Compound & Symmetry & Case & lab value & Functional & Result \\
\hline
KLaAg2Te4 & I4mm & - & - & r²SCAN+rVV10 & magnetization M 0.0 Bohr magnetons per atom \\
BP & P6_3/mmc & - & BP (F-43m): volume = 11.77 Å³/atom (diffraction) & PBE & atomic volume 20 Å³/atom \\
KTlO2 & I-42d & - & - & r2SCAN & formation energy from the elements -1.1 eV/atom \\
EuAl2Te4 & I422 & - & - & PBE & ρ_calc 5.14 g/cm^3; decomposition energy ΔEd (compound minus competing phases) 15 meV per atom; atomisation energy per atom 3.44 eV/atom \\
MnVO3 & Cc & - & - & r²SCAN+U & maximum local magnetic moment 4.06 Bohr magnetons; saturation magnetization 0.00 T; ferromagnetic stabilization energy relative to the lowest competing magnetic order -8 meV per magnetic atom \\
UIrSi3 & I4mm & - & saturation moment per atom = 0.132 μB (single crystal, in a saturating field, along c, 2 K, magnetisation) & PBE & maximum local magnetic moment 2.02 Bohr magnetons; saturation magnetization 0.00 T; Fermi-level spin polarization magnitude 0.0 %; ferromagnetic stabilization energy relative to the lowest competing magnetic order -2 meV per magnetic atom \\
Li2SiO3 & Cmc2_1 & - & - & r²SCAN0 & magnetization M 0.0 Bohr magnetons per atom \\
Cu2(OH)3Cl & C2/m & - & Cu2(OH)3Cl (γ (hexagonal)): density = 3.75 g/cm³ & r2SCAN & ρ_calc 3.76 g/cm^3; decomposition energy ΔEd (compound minus competing phases) 5 meV per atom; atomisation energy per atom 3.65 eV/atom \\
Tl4OBr2 & C2/m & - & - & r²SCAN+rVV10 & ρ_calc 8.36 g/cm^3; decomposition energy ΔEd (compound minus competing phases) 101 meV per atom; atomisation energy per atom 2.91 eV/atom \\
Mn5N3 & I4/mmm & - & - & r2SCAN & formation energy from the elements -0.5 eV/atom \\
Li4BeTeI4 & P3m1 & - & - & r2SCAN & formation energy from the elements -1.1 eV/atom \\
NaBH4S4 & Pc & start: r²SCAN & - & G0W0@r²SCAN & minimum direct band gap Eg (G0W0 on r2SCAN) 6.32 eV; energy of the minimum direct gap above Eg in r²SCAN-based G₀W₀ 0.02 eV \\
CsRb2As & Fm-3m & - & - & r2SCAN & computed energy gap 1.2 eV \\
MgSiF6 & R-3 & - & - & r2SCAN & ρ_calc 3.08 g/cm^3; decomposition energy ΔEd (compound minus competing phases) -60 meV per atom; atomisation energy per atom 5.07 eV/atom \\
wurtzite BeO & P6_3mc & start: r²SCAN & band gap = 10.6 eV & G0W0@r²SCAN & minimum direct band gap Eg (G0W0 on r2SCAN) 11.18 eV; energy of the minimum direct gap above Eg in r²SCAN-based G₀W₀ 0.00 eV \\
CoO(OH) & P2_12_12_1 & - & - & HSE06 & computed energy gap 3.4 eV \\